{"compound": "HgGeSb₂Te₅", "space_group": "P3m1, no. 156", "method": "rev-vdW-DF2", "lattice constant a [Å]": 4.333, "lattice constant c [Å]": 16.74, "density [g/cm³]": 7.046, "mean distance to the nearest neighbour [Å]": 3.027}
{"compound": "molybdenum(IV) selenide", "system": "two-dimensional crystal, biaxial strain ε_∥ = -0.5%", "method": "revPBE", "electron affinity [eV]": 3.92}
{"compound": "InBiS₂", "space_group": "P3m1, no. 156", "system": "under an applied pressure of 1.5 GPa", "method": "GW (G₀W₀@PBE)", "theoretical smallest direct gap [eV]": 1.949}
{"compound": "Pt₃Li", "space_group": "Pm3̄m, no. 221", "method": "DFT-PBE", "density of states within about 0.2 eV of the Fermi level [states/eV per atom]": 0.549}
{"compound": "strontium aluminum tantalate", "space_group": "C2/m, no. 12", "system": "+3% uniaxial deformation along [010], cell otherwise fixed", "method": "DFT-PBE", "energy relative to the unstrained cell [meV/atom]": 10.58, "uniaxial stress, positive in tension [GPa]": 8.918}
{"compound": "HfVSSe₃", "space_group": "P3m1, no. 156", "method": "DFT-HSE06", "theoretical band gap [eV]": 0.00}
{"compound": "CuCo₂CrO₄", "space_group": "C2/m, no. 12", "system": "+1% isotropic strain within the (001) plane", "method": "DFT (LDA)", "net moment [μB/atom]": 0.51}
{"compound": "Pd₃PtGe₂Si₂", "space_group": "Pm, no. 6", "system": "ε_[100] = +0.5%, uniaxial", "method": "DFT-PBE", "volume [Å³/atom]": 16.0}
{"compound": "nickel phosphorus triselenide", "space_group": "R3, no. 146", "method": "r2SCAN+rVV10", "lattice constant a [Å]": 6.139, "lattice constant c [Å]": 19.69, "density [g/cm³]": 5.063, "mean distance to the nearest neighbour [Å]": 2.269, "shortest distance from Ni to its first shell of neighbours [Å]": 2.553, "longest distance from Ni to its first shell of neighbours [Å]": 2.555}
{"compound": "CdSn₅S₆", "space_group": "Pm, no. 6", "system": "+0.75% isotropic strain within the (010) plane", "method": "HSEsol", "theoretical smallest direct gap [eV]": 1.216}
{"compound": "MnCoPd₂", "space_group": "Pmmm, no. 47", "system": "-1.2% isotropic strain within the (100) plane", "method": "DFT-PBE", "net moment [μB/atom]": 1.58}
{"compound": "V₃Co₂Ni₂C₇", "space_group": "Cmcm, no. 63", "method": "DFT-PBE", "energy of formation [eV/atom]": 0.44}
{"compound": "rock-salt boron nitride", "lab value": "BN (zinc blende, F-43m): bulk modulus 400 GPa (Brillouin scattering)", "method": "rev-vdW-DF2", "bulk modulus [GPa]": 383}
{"compound": "TaTiRu2Co2", "space_group": "Imm2", "system": "-4.5% biaxial strain in the (010) plane", "method": "DFT-PBEsol", "volume [Å³/atom]": 12.9}
{"compound": "SnWO₅", "space_group": "Pmn2₁, no. 31", "method": "TPSS", "mean electron mass [m_e]": 0.59}
{"compound": "PbMoO5", "space_group": "Amm2", "system": "on the lattice of SnMoO5", "method": "DFT-r2SCAN", "remark": "doubtful: the gap is so narrow that the bands may be crossed or inverted", "theoretical smallest direct gap [eV]": 0.685}
{"compound": "Zr₃Ti₅Si₈", "space_group": "Pmm2, no. 25", "system": "under an applied pressure of 2 GPa", "method": "DFT-PBE", "lattice constant a [Å]": 3.708, "lattice constant b [Å]": 7.550, "lattice constant c [Å]": 9.068, "density [g/cm³]": 4.824, "mean distance to the nearest neighbour [Å]": 2.647}
{"compound": "InY₄AlN₆", "space_group": "P3m1, no. 156", "method": "PET-OMat-S (machine-learned potential)", "energy of formation [eV/atom]": -1.20}
{"compound": "MnFe₂", "space_group": "Fmmm, no. 69", "system": "+1.6% isotropic strain within the (010) plane", "method": "PET-OMat-S (machine-learned potential)", "volume [Å³/atom]": 11.5}
{"compound": "MnRh₂O₄", "space_group": "Fd3̄m, no. 227", "lab value": "a = 8.613 Å (spinel)", "method": "DFT-PBE", "lattice constant a [Å]": 8.658, "density [g/cm³]": 6.647, "mean distance to the nearest neighbour [Å]": 2.052, "shortest distance from O to its first shell of neighbours [Å]": 2.044, "longest distance from O to its first shell of neighbours [Å]": 2.071}
{"compound": "PdInSn₂", "space_group": "P3̄m1, no. 164", "system": "+2.4% isotropic strain within the (101̄0) plane", "method": "DFT-PBEsol", "density of states within about 0.2 eV of the Fermi level [states/eV per atom]": 0.400, "mean Fermi velocity [10⁵ m/s]": 7.692, "energy relative to the unstrained cell [meV/atom]": 5.891, "mean in-plane stress, positive in tension [GPa]": 2.101}
{"compound": "NbFeCo₃Cu₃", "space_group": "P4̄m2, no. 115", "method": "DFT-PBEsol", "volume [Å³/atom]": 11.6}
{"compound": "cadmium indium selenide", "space_group": "Fmm2, no. 42", "method": "DFT-PBE", "volume [Å³/atom]": 30.1}
{"compound": "Al₃InSb₂As₂", "space_group": "Pmm2, no. 25", "method": "PBE+D3", "mean electron mass [m_e]": 0.07}